Calculated properties

According to r²SCAN, the point defect Te_Cl in LuWO4Cl in No. 2 (1 of 4 replaced) (remark: doubtful: it includes the strain energy of another functional's geometry) has a ΔE_sub of 3.4 eV. According to HISS, the neutral point defect Mg_Al (site 2 of 4) in intermetallic Mg3LaAl8 in No. 143 (36-atom host supercell) has a density of states within about 0.4 eV of the Fermi energy of 0.347 states/eV per atom. At the PET-MAD-S 1.6 (machine-learned potential) level, Sc6As2SeS in No. 6 shows a bulk modulus K of 75 GPa. According to GGA-PBEsol, a neutral O vacancy (site 1 of 5) in Ca2VMnO7 in Cm (33-atom cell) has a net spin magnetic moment per cell of 8 Bohr magnetons and a largest local spin magnetic moment μ_spin of 2.158 Bohr magnetons. According to GGA-PBEsol, the cesium potassium cadmium phosphide CsKCd2P2 in No. 164 (remark: without LO-TO splitting) has a highest Γ-point phonon frequency of 275 cm^-1. According to PET-OMAD-S (machine-learned potential), the neutral point defect V_S (next to 3 W) in tantalum tungsten sulfide TaWS4 in No. 187 (pure-element reservoirs, 24-atom supercell) (remark: doubtful: it includes the strain energy of another functional's geometry) has a ΔE_f of 3.6 eV. At the GGA-PBEsol level, Lu12AsPS8 in No. 38 shows a formation energy per atom of -1.7 eV/atom. In the lab, Ag2HgI4 (I-4) shows a band gap of 2.45 eV (nanostructure, diffuse reflectance). At the HSE level, the neutral point defect Hg_Ag (site 1 of 2) in silver mercury iodide Ag2HgI4 in No. 82 (35-atom host supercell) shows a theoretical widest DOS gap near the Fermi level E_F of 1.123 eV, a theoretical highest occupied to lowest unoccupied eigenvalue gap of 0.416 eV, a net spin magnetic moment per cell of 1 Bohr magnetons and a largest local spin magnetic moment μ_spin of 0.325 Bohr magnetons. According to vdW-DF2, SnSiAs2S2 in No. 1 has a volume per atom of 29 Å^3/atom. Measurements on bulk Mg2Ge (Fm-3m) find a band gap of 0.74 eV (extrapolated to 0 K). At the HISS level, the (110) surface plane of antifluorite Mg2Ge in No. 225 (6.7 Å slab) shows a theoretical VBM–CBM gap of 0.3 eV. According to HISS, the (10-10) surface plane of titanium niobium carbide TiNb2C in No. 194 (10.6 Å slab) has a theoretical VBM–CBM gap of 0.0 eV. At the PET-OMat-S (machine-learned potential) level, the (001) surface plane of intermetallic Fe8Sn in No. 139 (7.1 Å slab) shows a γ_surf of 2.0 J/m2. At the HSE level, the (010) surface of KNa2P in Pmmn (6.4 Å film) shows a theoretical minimum direct energy gap of 0.917 eV. According to r²SCAN, Ti substituting for Cr in AlB2-type CrB2 in P6/mmm (1 in 8) has a ΔE_sub of -2.3 eV. At the r2SCAN+D3(BJ) level, a two-dimensional crystal of ordered HfS1.5Te0.5 in No. 12 (3L) shows a cleavage energy E_cl of 0.3 J/m2. According to rev-vdW-DF2, the (001) surface plane of intermetallic V4Rh in No. 12 (7.9 Å slab) (remark: doubtful: it includes the strain energy of another functional's geometry) has a γ_surf of 3.1 J/m2.